DFT results

RhIr (Fd-3m) by DFT-r2SCAN => ΔEf -0.02 eV/atom
Tl2CaO2 (R-3m) by DFT-r2SCAN => ΔEf -1.71 eV/atom
TiTa2W (F-43m) by r2SCAN+rVV10 => ΔEf 0.05 eV/atom
Li2HF (P-3m1) by DFT-r2SCAN => ΔEf -1.79 eV/atom
BPS4 (I222) by r2SCAN+rVV10 => ΔEf -0.35 eV/atom
ThNI (R-3m) by r2SCAN+rVV10 => ΔEf -1.96 eV/atom
Ca3Mg3Te2O12 (R3) by DFT-r2SCAN => ΔEf -2.45 eV/atom
GaPH2Cl2 (Imm2) by r2SCAN+D4 => ΔEf -0.73 eV/atom
YGaO (Cmcm) by r2SCAN+rVV10 => ΔEf -2.31 eV/atom
La2CBr2 (R-3m) by HSE06+D3 => ΔEf -1.34 eV/atom
PbV2O6 (C2/m) by r2SCAN+rVV10 => ΔEf -2.32 eV/atom; vs measured: PbV2O6 (Pnma): formation enthalpy -1842 kJ/mol (room-temperature solution calorimetry)
Tc2BeB (Amm2) by DFT-PBE => ΔEf -0.32 eV/atom
Th2Rh (I4/mcm) by DFT-r2SCAN => ΔEf -0.59 eV/atom
CsTaO2F2 (P-62m) by r2SCAN+rVV10 => ΔEf -3.30 eV/atom
Ti2NbIn (P4/mmm) by DFT-r2SCAN => ΔEf -0.16 eV/atom
Tl2BiInS4 (R-3m) by DFT-r2SCAN => ΔEf -0.58 eV/atom
Pd3Be (P4/mmm) by DFT-r2SCAN => ΔEf -0.39 eV/atom
Sr3GaN3 (P63/m) by DFT-HSE06 => ΔEf -0.61 eV/atom
Ti2O3 (Pbcn) by DFT-r2SCAN => ΔEf -3.09 eV/atom; vs measured: Ti2O3 (β, R-3c): formation enthalpy -1520.9 kJ/mol (298 K)
BaBr2 (Amm2) by r2SCAN+rVV10 => ΔEf -2.56 eV/atom; vs measured: BaBr2 (Pnma): formation enthalpy -757.2 kJ/mol (quoted from a thermochemical compilation)
CaAlSi (P63/mmc) by r2SCAN+rVV10 => ΔEf -0.43 eV/atom
Be2C (Fm-3m) by DFT-r2SCAN => ΔEf -0.29 eV/atom; vs measured: formation enthalpy -28 kcal/mol (cubic)
GdFe3B2 (P6/mmm) by DFT-r2SCAN => ΔEf -0.20 eV/atom
AuCl (Cmme) by vdW-DF-cx => ΔEf -0.21 eV/atom; vs measured: AuCl (I41/amd): formation enthalpy -35.2 kJ/mol (298 K)
ZrPtP (Pnma) by DFT-PBEsol => ΔEf -1.18 eV/atom
Ti3Ga5 (Pmmm) by DFT-r2SCAN => ΔEf -0.48 eV/atom
WO2Cl2·H2O (Pmn21) by r2SCAN+rVV10 => ΔEf -1.53 eV/atom
NaSc4Se5 (R3m) by DFT-PBEsol => ΔEf -1.65 eV/atom
BeNH (P6/m) by r2SCAN+rVV10 => ΔEf -0.81 eV/atom
LiTi3P4 (R-3m) by DFT-r2SCAN => ΔEf -1.05 eV/atom
Na3H2 (Pm-3m) by DFT-r2SCAN => ΔEf 0.20 eV/atom
Sr2Mg2Rh (P21/m) by DFT-PBEsol => ΔEf -0.24 eV/atom